Computed values

formula  space group  system  functional  volume [Å³ per atom]  measured
TaNbVN3  Cm  -  PET-OMAD-S (machine-learned potential)  10.0  -
Mg2CdZnS4  Amm2  -  r2SCAN+rVV10  22.3  -
Cd4ZnSeTe4  R3m  -  WC  31.4  -
NaScSe2  R3m  -  PBEsol  22.8  -
anatase-type SnO2  -  -  MS-PBEl  14.0  SnO2 (P42/mnm): volume 11.92 Å³/atom (diffraction)
NiCd3O4  Pmmm  -  PET-OMat-S (machine-learned potential)  12.7  -
InGaTe2  I4/mcm  -0.5% strain applied along the [100] axis  r²SCAN  30.6  -
MgHgTe2  Pmn21  pressure: 1 GPa  HSE06  33.7  -
Cs2SrMg2S4  C2/m  +0.8% biaxial strain in the (001) plane  MACE-MPA-0+D3(BJ) (machine-learned potential)  29.5  -
LiCuGa2S4  I-42m  -  PET-OMat-S (machine-learned potential)  19.5  -
SrPt2ZnAl  I-4m2  -  HSE03  20.0  -
kesterite Cu2ZnSnSe4  I-4  -  PBEsol  22.6  Cu2ZnSnSe4 (I-42m): volume 22.93 Å³/atom (diffraction)
Pt2NiPdSi2  P-4m2  -  HSEsol+SOC  13.2  -
Li3LaSb2  P-3m1  -  r²SCAN  23.2  -
CaAgMgSi2  I-4m2  -  MACE-MPA-0 (machine-learned potential)  20.0  -
YAgAu2  P4/mmm  -  TM  19.8  -
B4AsP3  Cm  -  r²SCAN  12.1  -
KCuTe  P-6m2  -  r²SCAN  28.8  KCuTe (P63/mmc): volume 28.57 Å³/atom (diffraction)
Rb2HfCl2I4  C2/m  +0.5% strain applied along the [100] axis  HSEsol  37.2  -
LiCuSc2Se4  I-42m  -  HSE06  25.4  -
Ti3NbAl2C2  P3m1  -  OFR2  13.9  -
reidite (ZrSiO4)  I41/a  at 15 GPa  rigid-ion Morse (force field)  9.5  ZrSiO4 (I41/a) at ambient pressure: volume 9.81 Å³/atom (diffraction)
CaRh2GaSi  I4mm  at 5 GPa  HISS+SOC  16.6  -
MgPd2Ag  Fm-3m  -  PBEsol  15.5  -